{"compound": "CuAu-ordered Ga0.5Al0.5N", "method": "GGA-PBEsol", "volume [Å³/atom]": 10.9}
{"compound": "rhombohedral NaNCO", "space_group": "R3m", "system": "-1% biaxial strain in the (0001) plane", "measured": "unstrained NaNCO (R3m): volume = 13.93 Å³/atom (diffraction)", "method": "SevenNet-0 (machine-learned potential)", "volume [Å³/atom]": 14.5}
{"compound": "tetragonal Ru2RhPt", "space_group": "P4mm", "method": "GGA-PBEsol", "volume [Å³/atom]": 13.8}
{"compound": "tetragonal KLiSe", "space_group": "P4/nmm", "measured": "volume = 24.62 Å³/atom (diffraction)", "method": "DFT-LDA", "volume [Å³/atom]": 22.5}